First-principles data

Formula, Space group, Case, Method, Result, experiment
HfZrPtSe6, P3m1, "Br substituting for Se (site 6 of 6), 1 in 24", r2SCAN+rVV10, a 3.746 Å; unit-cell parameter c 17.89 Å; mean distance between the dopant and its 3 nearest neighbours 2.645 Å; lattice volume change on a per-atom basis 0.154 %, -
zinc-blende gallium monoarsenide, -, "As-site Br, on 1 of 27 sublattice sites", r²SCAN, a 5.709 Å; mean distance between the dopant and its 4 nearest neighbours 2.778 Å; lattice volume change on a per-atom basis 2.253 %, -
Hf12Ta8Ga11Ge, Amm2, -, r²SCAN, a 10.86 Å; lattice constant b 13.64 Å; unit-cell parameter c 7.880 Å, -
Ga3P2As, P3m1, "Ge substituting for Ga (site 4 of 6), 1 in 18", r²SCAN, a 3.901 Å; unit-cell parameter c 19.28 Å; mean distance between the dopant and its 4 nearest neighbours 2.454 Å; lattice volume change on a per-atom basis 0.557 %, -
TiV2Si6, C222, -, r²SCAN, a 4.603 Å; lattice constant b 7.937 Å; unit-cell parameter c 6.386 Å, -
AgCu3, P4/mmm, -, r²SCAN, a 2.694 Å; unit-cell parameter c 7.138 Å; density 9.567 g/cm^3; average nearest-neighbor distance 2.542 Å; closest atom–atom distance 2.492 Å, -
aluminium antimonide, P42/mnm, -, PBEsol, a 7.499 Å; unit-cell parameter c 4.368 Å; density 4.022 g/cm^3; average nearest-neighbor distance 2.653 Å; closest atom–atom distance 2.653 Å, AlSb (F-43m): density 4.26 g/cm³ (300 K)
Cu2HgSiS4, Pmn21, -, HSE06, a 7.627 Å; lattice constant b 6.516 Å; unit-cell parameter c 6.292 Å, "a = 7.592, b = 6.484, c = 6.269 Å (cell quoted from ICSD entry 627928, on the paper's own axes)"